Simulation summary

Formula & Symmetry & Method & Calculated band gap [eV] & measured \\
\hline
tetragonal zinc germanium dinitride & I-42d & r²SCANh & 2.9 & ZnGeN2 (Pna21): band gap 3.42 eV (powder) \\
Mg3Cr2O6 & C2/m & r²SCAN+U & 3.5 & - \\
tetragonal Al₈Fe₄Lu & I4/mmm & r2SCAN & 0.0 & - \\
trigonal Sc₂BO₃F₃ & P321 & HSE06 & 7.0 & - \\
tetragonal Ag₂NaPO₄ & I-42m & r2SCAN & 1.3 & - \\
tetragonal RaLiSeF & P4/nmm & HSE06 & 4.2 & - \\
KNbS2 & P-6m2 & HSEsol & 1.2 & - \\
tetragonal YTlSe₄ & P4/nbm & HSE06 & 1.1 & - \\
RbBr2F & P4/mmm & r²SCAN+rVV10 & 1.8 & - \\
Na5LiO2Te & P4/mmm & PBE & 0.6 & - \\
tetragonal BiLuO₃ & P4/nmm & r²SCANh & 1.2 & - \\
TiO2 & Pnma & r²SCANh & 4.5 & TiO2 (phase not stated): band gap 3.2 eV (bulk) \\
trigonal ULa₂N₂ & P-3m1 & HSE06 & 0.0 & - \\
monoclinic HgTl₄SeS₂ & C2/m & HSE06 & 0.1 & - \\
LiTaOF4 & I-4 & r²SCAN+rVV10 & 5.0 & - \\
monoclinic sodium metathioantimonite & C2 & r²SCAN+rVV10 & 1.5 & NaSbS2 (monoclinic, C2/c): band gap 1.73 eV (powder, 300 K, UV-Vis diffuse reflectance) \\